First-principles data

2H-silicon, +1.2% equibiaxial strain in (0001) by HSE => theoretical smallest direct gap 1.484 eV; vs observed: unstrained Si (Fd-3m): smallest direct gap = 3.5 eV (single crystal, approximate)
copper aluminum disulfide (#194) by GGA-PBE => theoretical smallest direct gap 1.668 eV; vs observed: CuAlS2 (I-42d): band gap = 3.49 eV (300 K, optical)
FeSi-type cobalt monosilicide, -3% biaxial (001) strain at constant perpendicular cell length by PBEsol0 (remark: doubtful: the step to a band edge, which was taken from another method's bands, may not hold here) => theoretical smallest direct gap 0.871 eV
Ge3Si3N8 (#174), external pressure of 20 GPa by GGA-PBEsol => theoretical smallest direct gap 3.700 eV
rock-salt RbI (Fm-3m) by GW (G0W0@PBE) => theoretical smallest direct gap 5.988 eV; vs observed: band gap = 6.1 eV (rocksalt)
aluminum antimonide (#216), [110] axis strained by +1.6%, remaining dimensions unchanged by PBE0 => theoretical smallest direct gap 2.593 eV; vs observed: unstrained AlSb (F-43m): smallest direct gap = 2.22 eV (300 K)
2H-silicon carbide (#186), [1-100]–[0001] shear strain: +0.75% by SCAN => theoretical smallest direct gap 4.471 eV; vs observed: unstrained SiC (cubic, F-43m): smallest direct gap = 6.0 eV (300 K)
ZrHfO4 (#115), lattice fixed to that of ZrTiO4 by GW (G0W0@PBEsol) => theoretical smallest direct gap 6.148 eV
Mo4S2SeTe5 (Pm) by rev-vdW-DF2 => theoretical smallest direct gap 0.859 eV
Hf3PtS8 (#166) by GLLB-SC => theoretical smallest direct gap 1.359 eV
Sn2SSe (#123) by GGA-PBEsol (remark: doubtful: the gap is so narrow that the bands may be crossed or inverted) => theoretical smallest direct gap 0.091 eV
CdZn6Se3Te4 (R3m), +1% biaxial strain in the (0001) plane by r²SCAN => theoretical smallest direct gap 0.606 eV
potassium magnesium hydride (#221), +0.75% equibiaxial strain in (001) by GGA-PBEsol => theoretical smallest direct gap 4.516 eV
AlBN2 (#115), -1% equibiaxial strain in (100) by r²SCAN => theoretical smallest direct gap 3.534 eV
La3NbO7 (#63), +2.4% strain applied along the [100] axis by GGA-PBEsol => theoretical smallest direct gap 3.103 eV
WMo3S8 (Pmm2), -1% biaxial strain in the (010) plane by mBJ => theoretical smallest direct gap 1.636 eV
HfSn2N4 (#6) by HSE => theoretical smallest direct gap 1.860 eV
orthorhombic indium monosulfide by r2SCAN0 => theoretical smallest direct gap 3.301 eV; vs observed: smallest direct gap = 2.58 eV (orthorhombic, single crystal, 10 K, optical absorption)
Cd5ZnSe6 (#12) by mBJ => theoretical smallest direct gap 1.119 eV
monoclinic H2CdO2, +2% strain applied along the [100] axis by HSE06@PBE => theoretical smallest direct gap 3.306 eV
Sr2TiSnO6 (#87) by r2SCANh => theoretical smallest direct gap 4.678 eV
Ge2As2Te5 (#164), +1% strain applied along the [11-20] axis by DFT-LDA (remark: doubtful: the gap is so narrow that the bands may be crossed or inverted) => theoretical smallest direct gap 0.189 eV
InAl3N4 (#6), +3% equibiaxial strain in (001) by HSE06@PBE => theoretical smallest direct gap 3.004 eV
clinoenstatite (magnesium metasilicate) (#14), -1.6% equibiaxial strain in (010) by HSEsol => theoretical smallest direct gap 6.738 eV; vs observed: unstrained MgSiO3 (enstatite, Pbca): band gap = 8.8 eV (300 K, normal-incidence specular reflectance)